Calculated properties

Task: estimate the HSE06 hybrid DFT result for Au₂SnSb [P6̄m2].
Answer: DOS within ~0.2 eV of EF 0.348 states/eV per atom

Task: estimate the CHGNet 0.3.0 (machine-learned potential) result for NiAg₂CuO₄ [P2/m] ((001) plane strained biaxially by -1%).
Answer: atomic volume 12.1 A^3/atom

Q: What does r2SCAN meta-GGA give for CaSF₆ [C2/m]?
A: The E_form is -2.42 eV per atom.

Task: estimate the GGA-PBEsol result for BeSnSi₂As₄ [I4̄].
Answer: calculated energy gap 0.00 eV

Task: estimate the r2SCAN meta-GGA result for Ba₂CdN₂ [I4/mmm] (remark: doubtful).
Answer: E_form -0.46 eV per atom

Task: estimate the r2SCAN meta-GGA result for CrAs₂ [P6₃/mmc].
Answer: c44 63.14 GPa, Poisson's ratio (Voigt–Reuss–Hill average) 0.303, longitudinal wave velocity of the polycrystalline aggregate 5.151 km s⁻¹, vt (polycrystal) 2.740 km s⁻¹ and ΘD (elastic) 353.2 K

Task: estimate the HISS result for RuCo2Ir2ZnGa2 [P4mm].
Answer: calculated energy gap 0.00 eV

Q: What does r2SCAN+rVV10 give for WCl₆ [P3̄1m]?
A: The atomic volume is 25.0 A^3/atom.
When WCl6 (R-3) is measured, the volume is 25.50 Å³/atom (diffraction).

Q: What does MACE-MPA-0 (machine-learned potential) give for In2PbFeCl6 [R-3]?
A: The lowest Γ-point phonon frequency excluding acoustic modes (imaginary reported as negative) is 38.00 cm-1.

Q: What does r2SCAN meta-GGA give for Ba2Ir3Pt [C2/c]?
A: The atomic volume is 20.6 A^3/atom.

Task: estimate the HSE06 hybrid DFT result for Pb2CdSn2S5 [R-3m].
Answer: calculated energy gap 0.65 eV

Task: estimate the TM result for Y₃Ru₂In [P4/mmm].
Answer: E_form -0.38 eV per atom

Task: estimate the PBEsol+U result for GdAuOSe [P4/nmm] (remark: doubtful: the gap is so narrow that the bands may be inverted).
Answer: hole effective mass mh* harmonically averaged over directions 0.249 m₀

Q: What does HSE06 hybrid DFT give for AgBiSb2Te4 [Pmmm] (remark: doubtful: it includes the strain energy of another functional's geometry)?
A: The configurational energy (I4/mmm ordering taken as zero) is -3.166 meV atom⁻¹.

Task: estimate the SCAN+rVV10 result for ZrHg₂Sb [I4̄m2] ((001) plane strained biaxially by -0.8%).
Answer: atomic volume 21.6 A^3/atom

Task: estimate the HSE06 hybrid DFT result for Na₂InBiI₆ [R3] ((0001) plane strained biaxially by -0.5%).
Answer: calculated energy gap 2.23 eV